DFT results

The neutral point defect $\mathrm{S_{Se}}$ (site 5 of 5) in TaSn$_{2}$SSe$_{5}$ (P3m1, No. 156) (36-atom cell) was studied in optB88-vdW, where its electronic DOS in a window of about ±0.4 eV centered on the Fermi energy equals 0.290 states/eV per atom. Within r2SCAN, the point defect $\mathrm{Ta_{Ti}}$ (12-fold site) in Ti$_{5}$Te$_{4}$ (I4/m, No. 87) (1 in 15) is found to have an electronic DOS in a window of about ±0.4 eV centered on the Fermi energy of 0.776 states/eV per atom. In experiments on bulk Ba2CaWO6 (I4/m), the optical gap is 3.6 eV (at room temperature, from the onset of optical absorption). Within HISS+SOC, the (110) surface of cubic barium calcium tungsten oxide (8.9 Å film) is found to have a theoretical energy gap of 4.4 eV. Within PBEsol+DMFT, a nanosheet of NiS$_{2}$ (nickel disulphide) is found to have a largest long-lived d-shell local moment in the paramagnetic state of 0.019 Bohr magnetons and a maximum instantaneous local moment of a d shell of 0.954 Bohr magnetons. AgCuZnSnTe$_{4}$ (I$\bar{4}$, No. 82) was studied in r2SCAN, where its cell parameter a equals 6.274 Å and its length of lattice vector c equals 12.39 Å. Within HSE06, the (11$\bar{2}$0) surface of Al$_{2}$C (P6$_{3}$/mmc, No. 194) (9.3 Å film) (remark: doubtful: it includes the strain energy of another functional's geometry) is found to have a γ$_{surf}$ of 1.8 J/m². Within HSE06, the (010) surface of TlFeBr$_{3}$ (Pnma, No. 62) (5.7 Å film) is found to have a conduction band minimum below the vacuum level of 3.8 eV. Within PBEsol, the point defect $\mathrm{Ti_{Hf}}$ (14-fold site) in Hf$_{3}$P (I$\bar{4}$, No. 82) (4.17% Ti) is found to have an electronic DOS in a window of about ±0.4 eV centered on the Fermi energy of 0.719 states/eV per atom. Within r2SCAN, the neutral point defect $\mathrm{v_{V}}$ in Ta$_{2}$VN$_{3}$ (P$\bar{6}$m2, No. 187) (24-atom cell, from the pure elements) is found to have a formation enthalpy of 4.3 eV. Within r2SCAN-L, HfIrCuAl (F$\bar{4}$3m, No. 216) is found to have an electronic DOS in a window of about ±0.2 eV centered on the Fermi energy of 0.591 states/eV per atom and an average band velocity magnitude at E$_{F}$ of 4.225 10⁵ m/s. Within GAM, the (11$\bar{2}$0) surface of Ba$_{2}$Rh$_{2}$Zn (R$\bar{3}$m, No. 166) (8.9 Å film) (remark: doubtful: it includes the strain energy of another functional's geometry) is found to have a γ$_{surf}$ of 0.5 J/m². Within MACE-MPA-0 (machine-learned potential), RbSnCl$_{2}$I (P$\bar{1}$, No. 2) is found to have an incompressibility of 8 GPa. The (010) surface of Zr$_{6}$FeCo$_{5}$ (Cmmm, No. 65) (6.7 Å film) was studied in PBEsol+SOC, where its magnetic moment per atom equals 0.1 μB per atom. Within HISS, the (11$\bar{2}$0) surface of InGaF$_{6}$ (R$\bar{3}$, No. 148) (7.8 Å film) is found to have a conduction band minimum below the vacuum level of 5.3 eV. Within optPBE-vdW, the (10$\bar{1}$0) surface of Co$_{2}$Ni$_{2}$Cu (P$\bar{3}$m1, No. 164) (8.5 Å film) is found to have a magnetic moment per atom of 0.9 μB per atom. The (0001) surface of Co (cobalt metal) (P6/mmm, No. 191) (4.0 Å film) was studied in LDA, where its magnetic moment per atom equals 1.7 μB per atom. A (001) thin film of Fe$_{2}$Pd$_{6}$Ag (about 8 Å thick (on the ordered crystal's own axes), with Ni for the outermost Fe) was studied in PBEsol, where its magnetic moment per atom equals 0.4 μB per atom. Within OFR2, Co$_{2}$Ni$_{3}$Al$_{5}$ (C2/m, No. 12) (remark: doubtful: it includes the strain energy of another functional's geometry) is found to have an enthalpy of formation of -0.6 eV/atom. Within PET-OMat-S (machine-learned potential), the point defect $\mathrm{Nb_{As}}$ in TaAs (tantalum monoarsenide) (I4$_{1}$md, No. 109) (1 in 18) is found to have a substitution energy of 3.7 eV. Within r2SCAN+rVV10, the neutral point defect $\mathrm{Se_{Zr}}$ in WC-type ZrSe (54-atom cell, Se-rich) is found to have a formation enthalpy of 1.4 eV. Within r2SCAN, Ba$_{4}$Au$_{3}$ (C2/m, No. 12) is found to have a θ$_{D}$ from elastic constants of 111.6 K. Within HSEsol, the (010) surface of TiMo$_{3}$ (Cmmm, No. 65) (6.7 Å film) is found to have a theoretical energy gap of 0.0 eV. Si$_{3}$GeO$_{8}$ (P$\bar{4}$, No. 81) was studied in RS-DDH, where its median of the optical transition energies equals 17.50 eV. Within PBEsol, the (10$\bar{1}$0) surface of CrNi$_{5}$ (P$\bar{6}$2m, No. 189) (3.7 Å film) is found to have an average nearest-neighbor distance of 2.372 Å, a slab thickness between the outermost nuclei of 2.362 Å and a shortest interatomic distance d$_{min}$ of 2.348 Å.